According to r²SCAN, the (112) surface of Rb3Li(O2)4 in I4/mmm has a surface energy σ of 0.17 J/m2. According to r²SCAN, triclinic Fe6SrSb in #2 has a max. atomic moment of 2.95 Bohr magnetons and an abs(P(E_F)) of 65 %. According to r²SCAN, triclinic Zn2Ag2SiO5 in #2 has a formation energy per atom of -1.60 eV atom⁻¹. According to r2SCAN+rVV10, orthorhombic Y2TiO5 in Pnma has a volumetric mass density of 4.78 g/cc and a cohesive energy of the solid of 7.27 eV atom⁻¹. According to a learned potential, quasi-harmonic to first order, on a structure that the potential relaxed and DFT didn't, Zr4TaNbN6 in Pm has a direction-averaged linear CTE at 300 K (MLIP) of 5.3 ×10⁻⁶ K⁻¹, a MLIP-predicted mean CLTE, 300 K to 1000 K of 6.4 ×10⁻⁶ K⁻¹, a mean Grüneisen constant at 300 K using a machine-learned force field of 1.66 and a thermal pressure coefficient at 300 K from a machine-learning potential of 4.54 MPa/K. According to r²SCAN, orthorhombic Ga2PtCaO5 in #63 has a formation energy per atom of -1.99 eV atom⁻¹. At the r2SCAN+rVV10 level, rocksalt LiCl shows a formation energy per atom of -2.12 eV atom⁻¹. As measured, it has a formation enthalpy of -408.5 kJ/mol, or -2.117 eV/atom (compiled standard enthalpy). At the r2SCAN+U level, Ca4Ru3VO14 in C2 shows a bulk modulus B_0 of 156 GPa. According to r2SCAN+rVV10, rhombohedral Nb7S9 in #146 has a modulus of elasticity in shear of 80 GPa and a Young's modulus (Y) of 197 GPa. According to r²SCAN, orthorhombic HfLa2O4 in #64 has a volumetric mass density of 7.38 g/cc and a cohesive energy of the solid of 7.01 eV atom⁻¹. At the r²SCAN level, tetragonal Ni3La4Ca2N6 in #107 shows a formation energy per atom of -1.11 eV atom⁻¹. At the r²SCAN level, rhombohedral Ga11Y2O4 in #166 shows a formation energy per atom of -1.23 eV atom⁻¹.